Computed values

compound & space group & case & measured & method & volume [Å³/atom] \\
\hline
HfTa7 & P4/mmm & - & - & r²SCAN & 18.5 \\
Ca$_2$RuIrO$_6$ & C2/m & - & - & mBEEF & 11.4 \\
Sr2Cu2SiGe5 & Amm2 & - & - & MACE-MPA-0 (machine-learned potential) & 20.3 \\
C12H4F4At2O2 & P-1 & - & - & optPBE-vdW & 14.5 \\
BaIn$_2$SnO$_6$ & R$\bar{3}$ & - & - & GGA-PBEsol & 16.7 \\
Co$_4$Pd$_3$Ni$_3$ & P3m1 & +2% strain applied along the [11$\bar{2}$0] axis & - & EAM (force field) & 12.5 \\
mercury(II) metavanadate & Amm2 & - & HgV2O6 (Pbca): volume 11.81 Å³/atom (diffraction) & r²SCAN & 17.8 \\
1T-niobium disulphide & P$\bar{3}$m1 & +2% strain applied along the [11$\bar{2}$0] axis & - & GFN1-xTB (tight binding) & 15.5 \\
IrCuC4 & Cmmm & - & - & vdW-DF & 11.7 \\
PtCoCu$_6$ & P4/mmm & - & - & GGA-PBEsol & 11.8 \\
indium sesquioxide & C2/m & - & In2O3 (R-3c): volume 12.61 Å³/atom (diffraction) & r²SCAN & 13.3 \\
C4H8N10O8 & P-1 & at 1 GPa & C4H8N10O8 (P-1) at ambient pressure: volume 9.79 Å³/atom (296 K, diffraction) & r2SCAN+D3(BJ) & 9.0 \\